DFT results

SrCa2Cu2ZnSi3 in Cmcm by DFT (LDA) => elastic shear modulus 39 GPa, Young modulus 99 GPa
Hf10Tl2Ga3C6 in P-6m2 by DFT (r2SCAN) => magnetic moment per atom 0.0 μB per atom
CdAlSbTe in #160, (01-15)-oriented surface by r2SCAN+rVV10 (remark: may be polar) => surface energy per unit area 0.7 J/m2
cubic PbTiO3 in Pm-3m by DFT (r2SCAN) => enthalpy of formation -2.5 eV per atom [experiment: PbTiO3 (P4mm): formation enthalpy = -1191 kJ/mol, or -2.468 eV/atom (single crystal, 298 K, Knudsen effusion mass spectrometry with DSC heat capacities)]
Ba$_3$ZnO$_4$ in #167 by evGW0 from r2SCAN => minimum vertical QP gap in eigenvalue-only self-consistent GW with fixed W (evGW0) 4.14 eV
KTa$_4$W$_8$N$_{16}$ in #164 by DFT (r2SCAN) => density 11.03 g/cm3, E$_{compound}$ − E$_{competing}$ phases 343 meV atom⁻¹, E$_{coh}$ 6.43 eV per atom, total density of states (TDOS) at E$_F$ 0.33 per eV per atom
Si2AsH4 in R-3, (02-21) surface by DFT (r2SCAN) => surface energy per unit area 0.2 J/m2
Pa$_2$GeO$_6$ in #11 by r2SCAN+rVV10 => enthalpy of formation -3.3 eV per atom
LuCuO2 in R-3m by hybrid DFT (HSE06) => calculated band gap 3.9 eV
Ba$_2$RuH$_6$ in #225 by hybrid DFT (HSE06) => calculated band gap 3.2 eV
NaCaSb in #189 by hybrid DFT (HSE06) => calculated band gap 1.5 eV
Ba$_2$Ir$_5$Ga$_2$ in #166, (10-17)-oriented surface by DFT (r2SCAN) => electron work function 3.2 eV
MgGa2Si(BO3)4 in R-3, neutral O vacancy by DFT (r2SCAN) => total magnetic moment change ΔM upon vacancy formation 0.00 Bohr magnetons
ScTi6Ru7 in R-3, (02-21) surface by DFT (r2SCAN) => surface energy per unit area 2.9 J/m2
RbTi$_2$W$_5$Bi in #129 by r2SCAN+rVV10 => dominant facet family's share of the equilibrium crystal shape (ECS) area 90 %, equilibrium morphology flatness 17.75, elongation of the equilibrium crystal shape 1, sphericity of the equilibrium crystal shape 0.32
Sr5Si2N6 in C2/m by hybrid DFT (HSE06) => calculated band gap 2.6 eV